First-principles data

Crystal & Symmetry & Theory & Remark & Result & measured \\
\hline
KIrZnH6 & P312 & r2SCAN & - & hydrostatic pressure coefficient of the energy gap -35.4 meV/GPa; calculated change in band gap per unit volumetric strain 1.31 eV; calculated derivative of the smallest direct gap with respect to ln V -0.24 eV; bulk modulus −V(∂P/∂V) 37.1 GPa & - \\
gadolinium vanadate (GdVO4) & I41/a & r2SCAN & - & hydrostatic pressure coefficient of the energy gap 4.9 meV/GPa; calculated change in band gap per unit volumetric strain -0.74 eV; calculated derivative of the smallest direct gap with respect to ln V -0.74 eV; d ln M/d ln V 0.02; bulk modulus −V(∂P/∂V) 151 GPa & GdVO4 (I41/amd): bulk modulus = 114.6 GPa (powder, ultrasonic measurements) \\
K2C2O4·H2O & C2/c & r2SCAN & - & hydrostatic pressure coefficient of the energy gap -23.1 meV/GPa; calculated change in band gap per unit volumetric strain 0.59 eV; calculated derivative of the smallest direct gap with respect to ln V 0.67 eV; bulk modulus −V(∂P/∂V) 25.5 GPa & - \\
La3Te4Br & Pnma & r2SCAN+rVV10 & - & hydrostatic pressure coefficient of the energy gap -52.2 meV/GPa; calculated change in band gap per unit volumetric strain 2.95 eV; calculated derivative of the smallest direct gap with respect to ln V 2.95 eV; bulk modulus −V(∂P/∂V) 56.5 GPa & - \\
C16H6F10N2 & P-1 & r2SCAN+rVV10 & - & hydrostatic pressure coefficient of the energy gap -62.7 meV/GPa; calculated change in band gap per unit volumetric strain 0.84 eV; calculated derivative of the smallest direct gap with respect to ln V 0.41 eV; bulk modulus −V(∂P/∂V) 13.4 GPa & - \\
selenium dioxide (SeO2) & P42/mbc & r2SCAN+rVV10 & - & hydrostatic pressure coefficient of the energy gap 19.7 meV/GPa; calculated change in band gap per unit volumetric strain -0.57 eV; calculated derivative of the smallest direct gap with respect to ln V 1.48 eV; bulk modulus −V(∂P/∂V) 28.7 GPa & - \\
HgCrO4 & Cmcm & r2SCAN & - & hydrostatic pressure coefficient of the energy gap -14.9 meV/GPa; calculated change in band gap per unit volumetric strain 0.66 eV; calculated derivative of the smallest direct gap with respect to ln V 0.68 eV; bulk modulus −V(∂P/∂V) 44.5 GPa & - \\
Ag2AlF5 & Cmcm & r2SCAN & - & hydrostatic pressure coefficient of the energy gap -49.8 meV/GPa; calculated change in band gap per unit volumetric strain 3.08 eV; calculated derivative of the smallest direct gap with respect to ln V 2.19 eV; bulk modulus −V(∂P/∂V) 61.7 GPa & - \\
hilgardite-1A (Ca2B5O9Cl·H2O) & - & r2SCAN & - & hydrostatic pressure coefficient of the energy gap 61.3 meV/GPa; calculated change in band gap per unit volumetric strain -5.20 eV; calculated derivative of the smallest direct gap with respect to ln V -5.11 eV; bulk modulus −V(∂P/∂V) 84.9 GPa & - \\
Nd3ReO7 & Cmcm & r2SCAN & 4f levels left out; 4f moments left out & hydrostatic pressure coefficient of the energy gap -0.7 meV/GPa; calculated change in band gap per unit volumetric strain 0.10 eV; calculated derivative of the smallest direct gap with respect to ln V -0.04 eV; d ln M/d ln V 0.27; bulk modulus −V(∂P/∂V) 139 GPa & - \\
Ca2VO3(AsO4) & Cm & r2SCAN & - & hydrostatic pressure coefficient of the energy gap 17.4 meV/GPa; calculated change in band gap per unit volumetric strain -1.42 eV; calculated derivative of the smallest direct gap with respect to ln V -1.57 eV; bulk modulus −V(∂P/∂V) 81.8 GPa & - \\
CuScSnSe2S & Cmcm & r2SCAN & - & hydrostatic pressure coefficient of the energy gap -41.5 meV/GPa; calculated change in band gap per unit volumetric strain 2.69 eV; calculated derivative of the smallest direct gap with respect to ln V 2.50 eV; bulk modulus −V(∂P/∂V) 64.7 GPa & - \\